| formula | space group | functional | remark | result | experimental value |
|---|---|---|---|---|---|
| InSbO4 | C2/m | SCAN+rVV10 | doubtful: it includes the strain energy of another functional's geometry | enthalpy of formation -1.64 eV/atom | - |
| fergusonite TaYO₄ | C2/c | GGA-PBEsol | without LO-TO splitting | highest-frequency Γ mode without LO–TO splitting 805 1/cm | highest zone-centre phonon 825 cm⁻¹ (powder, Raman at room temperature) |
| trigonal Sn₄HfSe₁₀ | P-3m1 | r²SCAN+rVV10 | - | hole effective mass m_h* harmonically averaged over directions 0.313 m_0 | - |
| SrCo2Al9 | P6/mmm | MACE-MPA-0 (machine-learned potential) | - | enthalpy of formation -0.40 eV/atom | - |